MgMnN2 (space group No. 227) was studied in DFT (r2SCAN), where its largest atomic moment equals 2.57 μB, its magnetisation equals 0.00 T and its lead of parallel spins over the best other order equals -26 meV per magnetic atom.
Rb2TlIn2 (space group No. 139) was studied in DFT (r2SCAN), where its electronic permittivity by r2SCAN equals 19.67.
Within DFT (r2SCAN), spinel Lu2MgS4 is found to have a calculated band gap of 2.33 eV.
Within r²SCAN+U, NiFeF6 (space group No. 123) is found to have a formation energy of -2.17 eV/atom.
WMoO6 (space group No. 7) was studied in DFT (r2SCAN), where its volume equals 13.3 Å³/atom.
AcTeBr (space group No. 62) was studied in r²SCAN+D4, where its density equals 7.34 g/cm³ and its energy above competing phases equals -21 meV/atom.
Within DFT (r2SCAN), Rb2CaH4 (space group No. 139) is found to have a volume of 21.2 Å³/atom. As measured, Rb2CaH4 (I4/mmm) has a volume of 21.57 Å³/atom (diffraction).
BaMnZnP2 (space group No. 119) was studied in r²SCAN linear response, where its magnon bandwidth by linear response equals 97 meV, its Curie-Weiss temperature by linear response equals -766 K and its magnon speed by linear response equals 41.8 km/s.
Within DFT (r2SCAN), RbIrTcF6 (space group F-43m) is found to have a formation energy of -1.90 eV/atom.
Lu4Ir7Ge4B2 (space group No. 139) was studied in DFT-PBE, where its volume equals 16.4 Å³/atom.
Within DFT-PBE, YMgAl (space group P-62m) is found to have a magnetic moment of 0.00 μB/atom.
Within DFT (r2SCAN), CsLuO2 (space group No. 166) is found to have a volume of 17.7 Å³/atom.
disodium telluride (space group No. 225) was studied in r²SCANh, where its calculated least direct gap equals 3.13 eV, its calculated band gap with spin-orbit coupling equals 2.89 eV and its density equals 2.99 g/cm³. Experimentally, it has a density of 2.9 g/cm³.
YPtGe (space group No. 194) was studied in DFT (r2SCAN), where its magnetic moment equals 0.00 μB/atom.
Within r²SCAN+rVV10, RbLuMg3Se5 (space group No. 160) is found to have a calculated band gap of 2.62 eV.
Within DFT-PBE, CeIrPt2Si2 (space group No. 65) is found to have a magnetic moment of 0.17 μB/atom.
Within r²SCAN+U+V, Li2Mg2V3F12 (space group No. 162) (element: V) is found to have a mean U by linear response in r2SCAN of 5.36 eV and a mean V to the ligands by linear response in r2SCAN of 1.47 eV.
Within DFT (r2SCAN), sodium tetrathioarsenate (space group No. 217) is found to have a formation energy of -0.92 eV/atom.
ThIrSi (space group No. 109) was studied in DFT-PBE, where its formation energy equals -1.01 eV/atom.
Within r²SCAN+U+rVV10, HgMnWBr7 (space group C2) is found to have a magnetic moment of 0.50 μB/atom.
Zn4Sn3ON6 (space group No. 119) was studied in hybrid DFT (HSE06), where its calculated band gap equals 1.26 eV.
Within DFT-PBE, LiSiBO4 (space group Pc) is found to have a density of 2.68 g/cm³, an energy above competing phases of 6 meV/atom and a cohesive energy of 6.12 eV/atom.
AgBiCl6 (space group No. 148) was studied in DFT (r2SCAN), where its formation energy equals -0.69 eV/atom.
Within DFT (r2SCAN), SrPt2As2 (space group P4/nmm) is found to have a shear modulus of 25 GPa and a Young's modulus of 69 GPa.